Calculated properties

Calculations on SbGaSe₂Te (R3m) with optB88-vdW yield an average volume per atom of 27.8 Å³/atom.
In the lab, unstrained SbO2 (C2/c) shows a volume of 12.66 Å³/atom (diffraction). With PET-OMAD-S+D3(BJ) (machine-learned potential), we obtain for clinocervantite (SbO₂) (-1.5% [100] uniaxial strain) an average volume per atom of 12.3 Å³/atom.
Calculations on Pb2STe (C2/m) (+3% uniaxial strain along [001]) with DFT (PBEsol) yield an average volume per atom of 29.7 Å³/atom.
Experimentally, AgAlTe2 (I-42d) has a volume of 29.31 Å³/atom (diffraction). Calculations on chalcopyrite AgAlTe₂ with DFT (PBE) yield an average volume per atom of 31.4 Å³/atom.